Computed values

Within PBEsol, FeB-type TiSi [Pnma] (-0.8% uniaxial strain along [010]) is found to have a volume of 14.5 Å³/atom.
Within PET-OMat-S (machine-learned potential), β-tridymite SiO2 is found to have a volume of 17.3 Å³/atom. Experimentally, it has a volume of 15.23 Å³/atom (diffraction).
orthorhombic ordered Sn0.5Ge0.5O [Cmc21] was studied in rev-vdW-DF2, where its volume equals 16.5 Å³/atom.
cadmoselite (CdSe) (+2.4% biaxial strain parallel to (0001)) was studied in bond-order (force field), where its volume equals 28.4 Å³/atom. Experimentally, unstrained CdSe (P63mc) has a volume of 28.05 Å³/atom (diffraction).
Within PET-OMat-S+D3(BJ) (machine-learned potential), rhombohedral LaScB2S6 [R-3] is found to have a volume of 21.5 Å³/atom.
cubic ordered NiAl0.75In0.25 [Im-3m] was studied in PET-OMat-S (machine-learned potential), where its volume equals 13.0 Å³/atom.
cubic Na2KBiF6 [Fm-3m] was studied in PBE, where its volume equals 21.9 Å³/atom.
FeCoB2 [Pmn21] was studied in PBE, where its volume equals 7.9 Å³/atom.
Within PBE+D3(BJ), tetragonal SnS2 [P42/nmc] is found to have a volume of 25.4 Å³/atom.
Within LDA, Ta2MoCo9 [R3m] (-0.8% biaxial strain in the (0001) plane) is found to have a volume of 11.0 Å³/atom.
TaNbO5 [Pmm2] (-2% biaxial strain in the (100) plane) was studied in PBE, where its volume equals 13.9 Å³/atom.
Within MACE-MPA-0+D3(BJ) (machine-learned potential), InGaS2 [R3m] is found to have a volume of 24.3 Å³/atom.